First-principles data

Within r2SCAN+rVV10, PbThI<sub>6</sub> (P-31c) is found to have a ratio of bulk to shear moduli (K/G) of 2.14, a longitudinal speed of sound of 2.30 km/s, a shear-wave speed c<sub>s</sub> of 1.23 km/s, a mean sound speed of 1.37 km/s, a Debye temperature θ<sub>D</sub> of 116 K and a κ<sub>ph</sub>,min of 0.21 W/m-K. CsBO2 (R-3c) was studied in DFT (r2SCAN), where its linear pressure coefficient of E<sub>g</sub> equals 151 meV/GPa, its computed change in band gap per unit volumetric strain equals -3.57 eV and its bulk modulus (K) equals 23.6 GPa. NaScVCl<sub>6</sub> (P-31c) was studied in r2SCAN+U, where its mean Bader charge on sodium atoms equals 0.90 e, its mean Bader charge on scandium atoms equals 2.03 e, its mean Bader charge on vanadium atoms equals 1.46 e and its mean Bader charge on chlorine atoms equals -0.73 e. TiNi<sub>15</sub>Si<sub>4</sub> (P4/mmm) was studied in DFT (r2SCAN), where its unscreened Drude plasma energy equals 1.82 eV, its minimum unscreened ħω_p over polarizations equals 1.39 eV, its lowest plasmon excitation energy equals 19.46 eV, its −ε′/ε″ (633 nm) equals 0.33, its opaque-surface solar absorptance α<sub>sol</sub> equals 35 % and its T<sub>vis</sub> of a 10 nm film equals 17 %. Within hybrid DFT (HSE06), Fr<sub>4</sub>KCl<sub>5</sub> (Immm) is found to have a computed direct gap E<sub>g</sub>^dir of 5.62 eV, a computed electronic band gap E<sub>g</sub> with SOC included of 5.42 eV and a computed direct band gap with SOC of 5.50 eV. Within r2SCAN+rVV10, SrY<sub>2</sub>Se<sub>4</sub> (Cmcm) is found to have a modulus of rigidity of 29.8 GPa, a Young's modulus E of 76.4 GPa, a negative ratio of transverse to axial strain of 0.28, a calculated density of 4.99 g/cm3, a bulk modulus (K) of 58.8 GPa and a universal anisotropy index A^U of 0.38. When SrY2Se4 (CaFe2O4 type, Pnma) is measured, the density is 5 g/cm³ (X-ray density). Within DFT (r2SCAN), Ce<sub>2</sub>Zn<sub>6</sub>Ge<sub>3</sub> (P-62m) is found to have an atomic volume of 18.8 Å³/atom. As measured, it has a volume of 19.10 Å³/atom (diffraction). Within DFT (r2SCAN), PbO2 (I41/amd) is found to have a conduction-band density-of-states effective mass of 0.21 m0, a N<sub>C</sub> (300 K) of 2.5e+18 cm⁻³, an energy of the next conduction band above the lowest one of 3.59 eV, a m<sub>h</sub> of 2.8 m0, a density of states effective mass of holes of 14 m0 and a valence band effective density of states N<sub>v</sub> at room temperature of 1.4e+21 cm⁻³.